Within PBE+D3(BJ), Ca3AsPO8 in R3m is found to have a mean atomic volume of 12.1 Å^3/atom.
A Pb atom occupying an Al lattice site in Ga3AlO6 in R3, no. 146 (1 in 4) was studied in PBEsol, where its max. atomic spin moment ms equals 0.207 μB.
Within B3LYP, LaY2LuO6 in P3m1, no. 156 is found to have a computed largest spacing between adjacent energy levels near the Fermi level of 6.005 eV and a computed ε(lowest unoccupied) − ε(highest occupied) of 6.005 eV.
As measured, bulk NbN (phase not stated) has a band gap of 0 eV (a metal, no gap). The (110) surface of zinc-blende NbN in F-43m (16.8 Å film) was studied in PBE, where its computed bandgap equals 0.00 eV.
Within PET-OMAD-S (machine-learned potential), In3GaAl4P6As2 in Cm, no. 8 is found to have an incompressibility of 71 GPa.
A (11-20) slab of Li4Ag2PbBi in R3m, no. 160 (11.8 Å film) was studied in PBE+D3(BJ) (remark: doubtful), where its density of electronic states g(E) within roughly 0.2 eV on either side of the Fermi level equals 0.259 states/eV per atom.
Cd4SSe2Te in Pm (under +2.25% of biaxial strain in the (010) plane ({11-20} on the underlying hexagonal axes)) was studied in mBJ, where its computed largest spacing between adjacent energy levels near the Fermi level equals 1.452 eV and its computed ε(lowest unoccupied) − ε(highest occupied) equals 1.452 eV.
Within WC, a (10-10) slab of TaNbN2 in P-3m1, no. 164 (10.0 Å film) is found to have a workfunction of 4.02 eV.
In the lab, GaSe (P-6m2) shows an ionisation energy of 5.4 eV (ultraviolet photoemission in ultrahigh vacuum). A sheet of GaSe in P-6m2 (4 layers) was studied in PBE+D3(BJ), where its valence band maximum below the vacuum level equals 5.19 eV.
A (100) slab of Ru2NiSi6 in Immm, no. 71 (7.7 Å film) was studied in PBE, where its surface energy γ equals 1.25 J/m2.
A (110) slab of TiWCr2C2 in P4mm, no. 99 (6.4 Å film) was studied in PBEsol (remark: doubtful), where its density of electronic states g(E) within roughly 0.2 eV on either side of the Fermi level equals 0.710 states/eV per atom.
Measurements on Ni2Si (Pnma) find a = 5.007 Å (powder XRD at room temperature, on the paper's own axes) and a density of 7.23 g/cm³ (orthorhombic). orthorhombic Ni2Si was studied in PBEsol, where its cell parameter a equals 4.907 Å, its unit cell dimension b equals 3.703 Å, its c lattice constant equals 7.011 Å, its density equals 7.585 g/cm^3, its mean distance to the closest neighbouring atom equals 2.302 Å and its minimum distance between any two atoms equals 2.292 Å.
Within HSE06@PBE, AlB2P2As in P3m1, no. 156 is found to have a computed direct band gap of 2.276 eV.
Mn3Co3Ge2 in Amm2, no. 38 was studied in PBEsol, where its density of electronic states g(E) within roughly 0.4 eV on either side of the Fermi level equals 1.161 states/eV per atom, its spin polarisation near the Fermi level equals -13.94 % and its max. atomic spin moment ms equals 1.889 μB.
A (010) slab of Ti3CN2 in Cmmm, no. 65 (19.1 Å film) was studied in PBEsol, where its surface energy γ equals 1.70 J/m2.
Within r2SCAN, CsKAgInBr6 in F-43m, no. 216 (remark: doubtful: the cell and its end members may not have kept one structure) is found to have a ΔH_mix relative to Cs2AgInBr6 (Fm-3m) and K2AgInBr6 (Fm-3m) of 0.785 meV per atom.